Q: What does PW91 give for the (001) surface of orthorhombic ordered W0.5Mo0.5 (Pmmm, no. 47) (15.6 Å slab)?
A: The work function is 4.67 eV.

Q: What does GGA-PBE give for the (10-10) surface of hexagonal YNiAl (P-62m, no. 189) (6.0 Å slab)?
A: The work function is 2.92 eV.

Q: What does GGA-PBEsol give for the (11-20) surface of rhombohedral Au6Cu (R-3m, no. 166) (7.3 Å slab)?
A: The work function is 5.02 eV.

Q: What does PBE+D3 give for the (001) surface of B1 CdO (11.9 Å slab) (remark: doubtful)?
A: The work function is 4.94 eV.

Task: estimate the r²SCAN result for the (110) surface of zinc-blende FeN (10.5 Å slab).
Answer: work function 5.02 eV

Task: estimate the GGA-PBEsol result for the (001) surface of rock-salt YSb (Fm-3m, no. 225) (15.3 Å slab).
Answer: work function 4.14 eV

Q: What does GGA-PBE give for an ultrathin sheet of TaNbS2Se2?
A: The work function is 4.94 eV.

Q: What does optB88-vdW give for the (100) surface of D0a TaNi3 (4.2 Å slab)?
A: The work function is 5.01 eV.

Task: estimate the GGA-PBE result for the (100) surface of monoclinic CoPd (C2/m, no. 12) (4.4 Å slab).
Answer: work function 4.94 eV

Q: What does GGA-PBE give for the (110) surface of rock-salt LuS (9.4 Å slab)?
A: The work function is 2.65 eV.

Q: What does GGA-PBE give for the (010) surface of W2Co2BP (Pmn21) (11.7 Å film)?
A: The work function is 4.85 eV.

Q: What does vdW-DF-C09 give for an ultrathin sheet of monoclinic NbMoS4 (Cm, no. 8) (2L)?
A: The work function is 6.20 eV.

Q: What does GGA-PBE give for the (111) surface of cubic Al3Ni (Pm-3m, no. 221) (13.3 Å slab)?
A: The work function is 4.01 eV.

Task: estimate the PBE+D3 result for the (010) surface of orthorhombic Lu2InAl2As (Amm2, no. 38) (6.3 Å slab).
Answer: work function 3.94 eV

Q: What does r2SCAN+SOC give for the (010) surface of orthorhombic WZrSi2 (Pmc21, no. 26) (5.0 Å slab)?
A: The work function is 4.06 eV.

Task: estimate the rSCAN result for the (0001) surface of hcp Mg (P63/mmc, no. 194) (12.8 Å slab).
Answer: work function 3.85 eV
Measurements on it find a work function of 3.86 eV (hcp, (0001) face).

Q: What does GGA-PBEsol give for the (010) surface of TiVS2 (Pmc21) (11.6 Å film)?
A: The work function is 2.99 eV.

Task: estimate the PBE+D3(BJ) result for a sheet of WTe2 (Pmn21) (2 layers).
Answer: work function 4.39 eV
Experiment gives WTe2 (Pmn21) a work function of 4.9 eV ((001) face, laser ARPES).

Q: What does GGA-PBEsol give for the (010) surface of orthorhombic TiNbSi4 (Amm2, no. 38) (7.0 Å slab)?
A: The work function is 4.61 eV.

Task: estimate the r²SCAN result for the (11-20) surface of Nb2SC MAX phase (P63/mmc) (6.5 Å film).
Answer: work function 4.00 eV

Task: estimate the GGA-PBEsol result for the (10-10) surface of trigonal LiAuSn2 (P-3m1, no. 164) (3.8 Å slab).
Answer: work function 4.29 eV

Task: estimate the GGA-PBEsol result for the (10-10) surface of hcp Hf (5.5 Å slab).
Answer: work function 4.05 eV
Experiment gives Hf (P63/mmc) a work function of 3.53 eV (thermionic).

Task: estimate the r²SCAN result for an ultrathin sheet of ordered TiTe1.5S0.5 (remark: doubtful).
Answer: work function 4.97 eV

Task: estimate the GGA-PBEsol result for the (100) surface of tetragonal LaNi2B2C (I4/mmm, no. 139) (5.6 Å slab).
Answer: work function 3.86 eV

Task: estimate the GGA-PBE result for the (101) surface of tetragonal RuCuAl4 (P4/mmm, no. 123) (13.4 Å slab).
Answer: work function 4.26 eV

Task: estimate the GGA-PBEsol result for a (001) film of NbH (about 8 Å thick, with F for the outermost H).
Answer: work function 5.15 eV

Task: estimate the GGA-PBEsol result for a (100) thin film of ZnO (roughly 11 Å in thickness, outermost Zn sites occupied by Cu) (remark: doubtful: a missing or small moment may come from starting with too little spin, or none).
Answer: work function 5.76 eV

Task: estimate the r²SCAN result for the (010) surface of orthorhombic ordered Ta0.5Nb0.5N (Imm2, no. 44) (8.6 Å slab).
Answer: work function 4.75 eV

Task: estimate the PBE+D3(BJ) result for an ultrathin sheet of trigonal HgSnSe3 (P3m1, no. 156) (3L) (remark: doubtful).
Answer: work function 5.90 eV

Q: What does GGA-PBE give for the (010) surface of 2-MnP4 (16.3 Å slab) (remark: doubtful)?
A: The work function is 5.15 eV.

Q: What does GGA-PBEsol give for the (110) surface of cubic LiPdAgIn (F-43m, no. 216) (4.5 Å slab)?
A: The work function is 4.14 eV.

Q: What does GGA-PBEsol give for P substituting for S in a sheet of MoS2 (12.5% P)?
A: The work function is 6.00 eV.